Calculated properties

orthorhombic Ba₂Bi₃ (space group Immm) by PBE → computed electronic band gap 0.00 eV [experimental value: band gap = 0 eV (a metal, no gap)]
trigonal BiInTe₃ (space group P3m1) by rev-vdW-DF2 → ΔEf -0.21 eV/atom
namansilite (MnNaO₆Si₂) by r2SCAN → maximum local moment m_max 3.27 μ_B, μ0M 0.44 T, energy change from FM to the most stable non-FM ordering 1 meV per magnetic atom
monoclinic Al₂O₈PV (space group C2) by HSE06 → computed minimum direct energy gap 5.44 eV, crystallographic density Dx 2.06 g/cm^3
orthorhombic GdLiSn₂ (space group Cmcm) by r2SCAN → maximum local moment m_max 7.18 μ_B, μ0M 0.00 T, spin polarization ratio at the Fermi energy (absolute value) 0.0 %, energy change from FM to the most stable non-FM ordering -14 meV per magnetic atom
RbCu2TaSe4 (space group Ama2) by HSE06 → computed electronic band gap 2.59 eV
orthorhombic AsLaNNi₂ (space group Cmcm) by r2SCAN → net magnetization 0.00 μB/atom
monoclinic Cl₅Cr₂Cs₂F (space group Cc) by r²SCAN+U → net magnetization 0.00 μB/atom
CsMnF4 (space group P4/mbm) by r²SCAN+U+rVV10 → mean atomic volume 16.6 Å^3/atom [experimental value: CsMnF4 (P4/nmm): volume = 16.66 Å³/atom (diffraction)]
rhombohedral Cl₄MnRb (space group R-3) by PBE → crystallographic density Dx 2.62 g/cm^3, energy relative to competing phases 13 meV per atom, atomization energy per atom 3.11 eV/atom
Zr2CO2 (space group P-3m1) by r²SCAN+rVV10 → mean atomic volume 11.9 Å^3/atom
PbBrF (space group P4/nmm) by HSE06 → mean atomic volume 23.2 Å^3/atom [experimental value: volume = 22.10 Å³/atom (diffraction)]
cubic CoCr₄CuS₈ (space group F-43m) by r2SCAN → mean atomic volume 17.1 Å^3/atom
K2MgMnF6 (space group P4/mmm) by r²SCAN+U → ΔEf -3.30 eV/atom
V2AlB2 (space group Cmmm) by r2SCAN → mean atomic volume 10.2 Å^3/atom
inverse spinel MgGa2O4 (space group Imma) by r2SCAN → net magnetization 0.00 μB/atom
trigonal I₂Mg₅Se₄ (space group P-3m1) by r²SCAN+rVV10 → computed minimum direct energy gap 3.22 eV
orthorhombic BPd₂ (space group Pnnm) by r2SCAN → net magnetization 0.00 μB/atom
rhombohedral Co₆Fe₁₁Th₂ (space group R-3m) by r2SCAN → net magnetization 1.99 μB/atom
triclinic silver carbonate (Ag₂CO₃) (space group P1) by HSE06 → computed minimum direct energy gap 1.94 eV
cubic BaCoO₆SrW (space group F-43m) by r²SCAN+U → net magnetization 0.00 μB/atom
monoclinic Cu₂NdO₄ (space group C2/c) by PBE (remark: 4f moments left out) → maximum local moment m_max 0.39 μ_B, μ0M 0.00 T, spin polarization ratio at the Fermi energy (absolute value) 0.0 %, energy change from FM to the most stable non-FM ordering -1 meV per magnetic atom
orthorhombic AlAuSc (space group Pnma), without spin polarization by r2SCAN → crystallographic density Dx 8.06 g/cm^3, atomization energy per atom 4.50 eV/atom, density of states at the Fermi level 0.52 per eV per atom
Li13Cr5O18 (space group C2) by r²SCAN+U+rVV10 → crystallographic density Dx 3.59 g/cm^3, energy relative to competing phases 46 meV per atom